ScSbNi2O6 (R3): theory against experiment

Lattice constant a
- expt.: 5.169 Å (powder, 300 K, synchrotron X-ray diffraction)
- calculated, PBE+U: 5.225 Å
- calculated, r2SCAN: 5.163 Å

Lattice constant c
- expt.: 14.008 Å (powder, 20 K, synchrotron X-ray diffraction)
- calculated, PBE+U: 14.19 Å
- calculated, r2SCAN: 14.06 Å

Highest zone-center phonon (calculated without LO-TO splitting)
- expt.: 723 cm⁻¹ (polycrystal, unpolarised Raman)
- calculated, r²SCAN+U: 708 cm⁻¹
- calculated, PBEsol+U: 686 cm⁻¹

Curie-Weiss temperature
- expt.: -120 K (from the magnetic susceptibility, on a powder)
- calculated, r²SCAN+U: -63 K